1. Ir2PdPt2V (C2/m, monoclinic), superlattice with a 1 + 1 repeat: LDA (remark: doubtful: it includes the strain energy of another functional's geometry) formation energy per atom -0.2 eV per atom
2. Li2Nb2FeRuPb2 (P-4m2), 2 + 2 superlattice: PBEsol (remark: doubtful) effective mass of electrons 0.43 m0
3. MnFeCoGa (I-4m2), 3 + 3 superlattice: PBEsol (remark: doubtful) magnetization M 0.8 μ_B/atom [measured: MnFeCoGa (F-43m): saturation moment per atom = 0.8 μB (5 K, SQUID magnetometry)]
4. N2Ra (C2/c, monoclinic): PET-MAD-S 1.6 (machine-learned potential) cell volume per atom 21 Å^3/atom
5. CoRuScTi (P4mm, tetragonal): TM magnetization M 0.1 μ_B/atom
6. Ge2TaTiV2 (P4mm, tetragonal): PBEsol cell volume per atom 15 Å^3/atom
7. ordered PtSn0.5Ge0.5O (Pc, monoclinic), superlattice with a 2 + 2 repeat: HSE06 calculated band gap Eg 1.5 eV
8. HfMoTa2O8 (P2/m), 2 + 2 superlattice: LDA mean density of states in a window of roughly ±0.4 eV centred on EF 0.232 states/eV per atom
9. BaHInSn (P3m1, trigonal): TASK reciprocal of the direction-averaged inverse hole effective mass 0.085 m0
10. ordered HfZr0.5Ti0.5CSi (Pm, monoclinic), superlattice with a 1 + 1 repeat: SevenNet-l3i5 (machine-learned potential) formation energy per atom -0.9 eV per atom
11. GaGd3O (Pm-3m, cubic): PBEsol+SOC mean density of states in a window of roughly ±0.4 eV centred on EF 1.547 states/eV per atom, maximum local spin moment 6.738 μB, max. abs. orbital moment on a single atom 0.093 μB
12. BaO3Ta (Pm-3m, cubic): HSE03 calculated band gap Eg 0.0 eV
13. AgAuIn4 (P-3m1), 4 + 4 superlattice: HSE12s calculated band gap Eg 0.0 eV
14. GaLaMgY (P4mm, tetragonal): r2SCAN mass per unit volume 4.950 g/cm3, mean NN distance 3.180 Å, a-axis lattice constant 3.740 Å, c-axis length 7.721 Å, mean interatomic distance between gallium and its 13 nearest neighbouring atoms 3.380 Å
15. Co4IrNi (C2, monoclinic): r2SCAN magnetization M 1.5 μ_B/atom
16. GaIr2W (P4/mmm, tetragonal): PET-OMat-S (machine-learned potential) bulk modulus B 254 GPa
17. tetragonal rutile O2Sn: HSE06 bulk modulus B 210 GPa [measured: bulk modulus = 211.73 GPa (rutile, 298 K, isothermal, Hill average from single-crystal constants, ultrasonic pulse)]
18. B3NbTa (Amm2, orthorhombic), superlattice with a 1 + 1 repeat: PET-OMat-S (machine-learned potential) bulk modulus B 276 GPa
19. BiIn8Sb (P-3m1, trigonal), superlattice with a 2 + 2 repeat: PBEsol formation energy per atom 0.0 eV per atom
20. ordered Zn0.5Cd0.5Se (P3m1, trigonal), superlattice with a 3 + 3 repeat: PET-MAD-S 1.6 (machine-learned potential) G_VRH 20.52 GPa, Hill-averaged Young's modulus 54.53 GPa, Poisson's ratio (Hill) 0.329, isotropic aggregate VP 3.849 km/s, isotropic aggregate VS 1.945 km/s, θD from the mean sound velocity 220.0 K
21. MnCo3Ga2 (Cmmm): r2SCAN magnetization M 0.9 μ_B/atom
22. ordered Sc2Zr0.5Ti0.5O (P-3m1, trigonal), superlattice with a 2 + 2 repeat: SevenNet-l3i5 (machine-learned potential) (remark: doubtful: it relaxed to a cell whose proportions differ from the given one's by over 8%) bulk modulus B 96 GPa
23. GeLu (Cmcm, orthorhombic): HSE06 formation energy per atom -0.9 eV per atom
24. ordered MnAl0.5In0.25Ga0.25 (P4/mmm, tetragonal), superlattice with a 1 + 1 repeat: r2SCAN (remark: doubtful) elastic stiffness c44 77.77 GPa, μ_orb of the most magnetic element 0.010 μB, Poisson's ratio (Hill) 0.092, isotropic aggregate VP 4.443 km/s, isotropic aggregate VS 2.978 km/s, θD from the mean sound velocity 392.8 K